DFT results

1. Sc8Rh2Al (Imm2): r²SCAN L* value 76, CIELAB a* 0.00, b* (CIELAB color) 7, C* 7
2. InPdPt₆ (#123): r²SCAN formation enthalpy -0.23 eV atom⁻¹
3. CCoGa₂Ta₃ (#227): r²SCAN number of electrons in occupied 4p states per Ga atom 2.5, occupied Ga 4p band centre relative to E_F -3.90 eV, number of electrons in occupied 2p states per C atom 3.3, occupied C 2p band centre relative to E_F -5.01 eV
4. CdO₄PRb (#11): r²SCAN m_e* 0.51 mₑ
5. CdCl₆RbRu (#5): HSE maximum absolute local magnetic moment on Ru (atomic-sphere integration) 0.76 μB
6. cubic boron nitride: r²SCAN modulus of rigidity (G) 403 GPa, Young's modulus E 901 GPa, Poisson's ratio ν 0.12, calculated density 3.50 g/cm^3, incompressibility K 392 GPa, A^U 0.16 [experiment: shear modulus 399 GPa (zincblende, single crystal, Brillouin scattering), Young's modulus 847 GPa (cubic), Poisson's ratio 0.12 (single crystal, dense-aggregate value from single-crystal elastic constants), density 3.48 g/cm³ (cubic, zincblende, theoretical density), bulk modulus 400 GPa (cubic)]
7. Al₅BaPdRh (#44): r²SCAN real dielectric function ε_1(633 nm) -5.8, imaginary part of the dielectric function at 633 nm 12
8. CaIr₃Si₂ (#74): r²SCAN modulus of rigidity (G) 101 GPa, Young's modulus E 259 GPa, Poisson's ratio ν 0.28, calculated density 11.6 g/cm^3, incompressibility K 193 GPa, A^U 0.09
9. ZnMn4F10 (R-3m): r2SCAN+U shifted to the HSE06 gap lowest photon energy with direct absorption coefficient α_dir ≥ 1 μm⁻¹ 6.37 eV, calculated onset–gap separation (E_onset − E_gap) 1.46 eV, lowest photon energy with direct absorption coefficient α_dir ≥ 10 μm⁻¹ 7.62 eV, coefficient of direct absorption for 589 nm light 0.00 per μm, ideal PCE at 0.5 μm absorber thickness (direct transitions only) 0.0 %
10. Al₂Ir₂MnPdTi₂ (#115): r²SCAN modulus of rigidity (G) 99.8 GPa, Young's modulus E 260 GPa, Poisson's ratio ν 0.30, calculated density 10.4 g/cm^3, incompressibility K 219 GPa, A^U 0.43
11. C₁₈H₁₀CrO₅ (#2): r2SCAN+rVV10 shifted to the HSE06 gap long-wavelength index of refraction 1.96, optical dielectric constant 3.84, real refractive index (589 nm) 2.08, birefringence in the long-wavelength limit 0.249, double refraction for 589 nm light 0.313, V-number 7.7
12. LuPd₄Sc₂Si₄ (#71): r²SCAN density of states at the Fermi level 0.46 per eV per atom